{"formula": "orthorhombic Ruddlesden–Popper La4Ni3O10", "sg": "Cmce, orthorhombic", "case": "neutral oxygen vacancy", "xc": "r2SCAN", "vacancy-induced change in total magnetic moment [μB]": 0.00}
{"formula": "(001) CaLaGe2 surface", "sg": "Amm2, orthorhombic", "xc": "RPBE", "RPBE-calculated nitrogen adsorption energy ΔE_N* [eV]": -0.59}
{"formula": "CdAlSbTe", "sg": "R3m", "case": "no spin", "xc": "r2SCAN+rVV10", "mean atomic volume [Å^3/atom]": 32}
{"formula": "Ni2V4O9", "sg": "P-3c1, trigonal", "xc": "HSE06", "theoretical band gap Eg [eV]": 1.4}
{"formula": "Ca4CuGa3", "sg": "Amm2, orthorhombic", "xc": "r2SCAN+rVV10", "modulus of rigidity (G) [GPa]": 22, "Young's modulus of elasticity [GPa]": 54}
{"formula": "hexagonal Mg3BN3", "case": "start: r²SCAN", "xc": "GW (G₀W₀@r2SCAN)", "theoretical band gap Eg [eV]": 3.3}
{"formula": "ZrMnRh2", "sg": "P4/mmm, tetragonal", "xc": "r2SCAN", "largest local moment [μB]": 4.08, "Js [T]": 0.87, "absolute spin polarisation at the Fermi level [%]": 52, "E(lowest non-FM order) − E(FM) [meV per magnetic atom]": 9}
{"formula": "(10-14) SrZrP2 surface", "sg": "R-3m, rhombohedral", "xc": "r2SCAN", "E_surf [J/m^2]": 0.6}
{"formula": "Ba2MgTeO6", "sg": "Fm-3m", "xc": "r2SCAN", "formation enthalpy [eV/atom]": -2.5}
{"formula": "MgNiO2", "sg": "I41/amd, tetragonal", "xc": "r2SCAN+U", "modulus of rigidity (G) [GPa]": 122, "Young's modulus of elasticity [GPa]": 302}
{"formula": "ilmenite-type ZnTiO3", "sg": "R-3, rhombohedral", "xc": "an optimally tuned hybrid (PBE-based, with a spin-orbit correction)", "theoretical energy difference ΔEg between the smallest direct and fundamental band gaps using the optimally tuned (OT) hybrid [eV]": 0.02}
{"formula": "GaSb15Br48", "sg": "Cm", "case": "(010) surface", "xc": "r2SCAN+rVV10", "E_surf [J/m^2]": 0.2}
{"formula": "(10-10) CoSn surface", "sg": "P6/mmm, hexagonal", "case": "nonmagnetic calculation", "xc": "RPBE", "vacuum work function [eV]": 4.1}
{"formula": "Y15ScAu16", "sg": "Fm-3m", "case": "(111) surface", "xc": "r2SCAN", "E_surf [J/m^2]": 1.2}
{"formula": "Co3GaPb2", "sg": "P6/mmm, hexagonal", "xc": "r2SCAN", "largest local moment [μB]": 1.76, "Js [T]": 0.51, "absolute spin polarisation at the Fermi level [%]": 36, "E(lowest non-FM order) − E(FM) [meV per magnetic atom]": 25}
{"formula": "(110) Fe5Pt4 surface", "sg": "I4/mmm, tetragonal", "xc": "r2SCAN", "E_surf [J/m^2]": 1.8}
{"formula": "Ba3ScSb3", "sg": "R3c, rhombohedral", "xc": "r2SCAN+rVV10", "mean atomic volume [Å^3/atom]": 35}
{"formula": "Hg2GeTe4", "sg": "I-4, tetragonal", "xc": "HSE06", "theoretical smallest direct gap [eV]": 0.79, "theoretical band gap with SOC [eV]": 0.49, "experimental value": "band gap = 0.4 eV (polycrystal, Goldsmid-Sharp estimate from the measured Seebeck maximum)"}
{"formula": "Fe2CoB2", "sg": "P4/mbm, tetragonal", "xc": "r2SCAN", "magnetic moment per atom [μB per atom]": 1.2}
{"formula": "kawazulite (Bi2Te2Se)", "xc": "r2SCAN+D4", "bulk modulus K [GPa]": 27, "experimental value": "Bi2Te2Se (alloy, R-3m): bulk modulus = 38.3 GPa (synchrotron powder diffraction)"}
{"formula": "Cu16Zn8SnGe7S32", "sg": "P-42m, tetragonal", "xc": "r2SCANh", "theoretical band gap Eg [eV]": 1.5}
{"formula": "(110) Pd3P surface", "sg": "Pnma, orthorhombic", "xc": "the study of adsorption in HSE06 (starting from r2SCAN's structures)", "HSE06 adsorption energy of O [eV]": 0.57}
{"formula": "(112) ScIrGe surface", "sg": "Pnma, orthorhombic", "xc": "r2SCAN+rVV10", "E_surf [J/m^2]": 2.0}
{"formula": "LaTi2Ir2", "sg": "I4/mmm", "xc": "r2SCAN", "formation enthalpy [eV/atom]": -0.9}
{"formula": "Mg15HgCd8Te8Se16", "sg": "P1, triclinic", "xc": "HSEsol", "formation enthalpy [eV/atom]": -1.0}
{"formula": "LiCuF4", "sg": "I4/mcm", "xc": "r2SCAN+U", "theoretical density [g/cm3]": 3.89, "energy relative to the most stable decomposition products [meV per atom]": 93}
{"formula": "V2Mn3Ga", "sg": "Cmmm", "xc": "r2SCAN", "mean atomic volume [Å^3/atom]": 14}
{"formula": "(110) Mo2NiP surface", "sg": "C2/m, monoclinic", "xc": "RPBE", "RPBE molecular adsorption energy of N2 [eV]": -0.45}
{"formula": "KSr4(BO3)3", "sg": "Ama2, orthorhombic", "case": "interstitial hydrogen atom", "xc": "r2SCAN, against HSE06's band edges", "donor level below the CBM [eV]": 2.29, "trap depth of the deepest defect level, relative to the nearest band edge [eV]": 2.29, "acceptor charge transition level referenced to the VBM [eV]": 3.70, "E_f(H_i⁺) at the VBM referenced to H2(g) [eV]": -1.95}
{"formula": "SrCu2O2", "sg": "I41/amd, tetragonal", "xc": "r2SCAN+rVV10", "theoretical density [g/cm3]": 5.71, "energy relative to the most stable decomposition products [meV per atom]": 41, "cohesive energy [eV/atom]": 4.73, "experimental value": "density = 5.51 g/cm³ (single crystal, direct density measurement)"}
{"formula": "Bi2GeO5", "sg": "Cmc21, orthorhombic", "xc": "r2SCAN+rVV10", "theoretical density [g/cm3]": 8.26, "energy relative to the most stable decomposition products [meV per atom]": -1, "cohesive energy [eV/atom]": 4.52}
{"formula": "orthorhombic PdSe2", "xc": "r2SCAN+rVV10", "mean atomic volume [Å^3/atom]": 22, "experimental value": "volume = 21.20 Å³/atom (diffraction)"}